1. Na2GeO3 (#36), on the lattice of Na2SiO3: DFT-r2SCAN calculated energy band gap 3.96 eV
2. CsSnBrI2 perovskite (P4/mmm), -1.5% biaxial strain in the (001) plane: DFT-PBEsol (remark: doubtful: the gap is so narrow that the bands may be crossed or inverted) calculated energy band gap 0.02 eV; vs measured: unstrained CsSnBrI2 (phase not stated): optical gap = 1.37 eV (Tauc plot)
3. ZrW3TiC5 (R3m), -1.2% biaxial strain in the (0001) plane: DFT-PBEsol calculated energy band gap 0.00 eV
4. ZrHf2S6, 2D sheet: DFT-HSE06 calculated energy band gap 1.95 eV
5. V2ZnO6 (#5), +0.8% biaxial strain in the (001) plane: PBE0 (remark: doubtful: this method may have relaxed the cell to another structure than the given one) calculated energy band gap 4.77 eV; vs measured: unstrained V2ZnO6 (C2/m): band gap = 2.09 eV (powder, diffuse reflectance)
6. NiO, 2D sheet: PW91 calculated energy band gap 0.00 eV
7. Rb2N2O3Se2S (#6), -0.8% biaxial strain in the (001) plane: DFT-PBE calculated energy band gap 1.06 eV
8. AlB2-type NbB2 (#191), +2.4% biaxial strain in the (0001) plane: optB88-vdW calculated energy band gap 0.00 eV; vs measured: unstrained NbB2 (AlB2 type, P6/mmm): band gap = 0 eV (a metal, no gap)